Simulation summary

Ta2W3Ge2Si8 in Fmm2; SevenNet-l3i5 (machine-learned potential); formation energy -0.29 eV/atom
In3GaTe2Se2 in P3m1, In-site Si (next to 1 Ga and 3 Te), 16.7% Si; PBE+D3(BJ); lattice constant a 4.100 Å; lattice constant c 16.58 Å; mean distance from the doped site to its 4 nearest neighbours 2.576 Å; change in volume per atom -2.572 %
TiSnS3Se in P3m1, neutral Se vacancy, 24-atom cell; HSE06; calculated widest gap near the Fermi level 0.481 eV; calculated gap between filled and empty levels 0.481 eV
La2ScInO6(010) in P21/c, 5.9 Å film; PBEsol; ionization energy 5.39 eV
RhPt in R-3m, neutral Pt-on-Rh antisite defect, 32-atom cell; PBEsol; mean outward shift of the defect site's first shell of neighbours 0.018 Å; largest shift of a host atom 0.021 Å
Zn2Hg2S3Se in Pmm2; r²SCAN; shear modulus (Hill average) 21.83 GPa; Young's modulus (Hill average) 58.88 GPa; highest zone-centre vibration of the computed cell 299.8 cm⁻¹; Poisson's ratio (Hill average) 0.348; longitudinal speed of sound in a polycrystal 3.870 km/s; transverse speed of sound in a polycrystal 1.866 km/s
VTaNbC3 in P3m1, neutral Ta-on-Nb antisite, 24-atom cell, from the pure elements; r²SCAN; formation energy -0.12 eV
TiTaSi4(100) in C2/m, 20.4 Å film; r²SCAN; density of states within about 0.2 eV of the Fermi level 0.509 states/eV per atom
rutile titanium dioxide(100) in P42/mnm, 9.2 Å film; MACE-MPA-0+D3(BJ) (machine-learned potential); surface energy 1.02 J/m2; vs measured: TiO2 (rutile, P42/mnm): mean surface energy = 2.2 J/m² (surface enthalpy)
rock-salt tin carbide(001), 7.1 Å film; PBE+SOC; work function 4.29 eV
MgZnSSe(11-20) in R3m, 10.0 Å film; PBEsol; electron affinity 3.60 eV
CoNiAl2(001) in P21, 18.3 Å film; PBEsol; work function 4.54 eV
InGaAlAs3 in Imm2; LDA; mean electron effective mass 0.03 m_e
ferroelectric LiNbO3 in R3c, (11-20) surface, 10.3 Å film; r2SCAN+rVV10; electron affinity 3.69 eV; vs measured: LiNbO3 (R3c): electron affinity = 1.5 eV
VNbN2(11-20) in P-6m2, 8.5 Å film; PBEsol; work function 4.04 eV
Mg3ZnSi4N8 in P1, neutral N interstitial, 32-atom cell, from the pure elements; PBEsol; formation energy 4.32 eV
Pt7Au in Fm-3m, Pt-site Ni (next to 12 Pt), 1 in 28; r²SCAN (remark: doubtful); net spin moment of the cell 3.338 μB
cuprostibite (dicopper antimonide), Cu-site Co (12-fold site), under -1.5% of biaxial strain in the (001) plane, 1 in 16; vdW-DF-cx (remark: doubtful); net spin moment of the cell 0.619 μB; largest spin moment on one atom 0.524 μB
wurtzite GaN in P63mc, (10-10) surface, 11.0 Å film; r²SCAN; electron affinity 3.83 eV; vs measured: electron affinity = 4.06 eV ((10-10) face, scanning tunnelling spectroscopy in vacuum)
HfZrO4 (HZO) in I41/a, (110) slab, 3.5 Å film; r²SCAN (remark: doubtful: it includes the strain energy of another functional's geometry); surface energy 1.09 J/m2
wurtzite gallium arsenide(11-20) in P63mc, 6.1 Å film; r²SCAN; surface energy 0.67 J/m2; vs measured: GaAs (zinc-blende, F-43m): surface energy = 0.86 J/m² ((110) face)
rock-salt calcium selenide in Fm-3m; PET-OMAD-S (machine-learned potential); volume 25.3 Å³/atom
ReSb4(010) in P-1, 6.5 Å film; PBEsol; work function 4.28 eV
2H-lead iodide, 2D sheet, 3 layers; r2SCAN+D3(BJ); cleavage energy 0.17 J/m2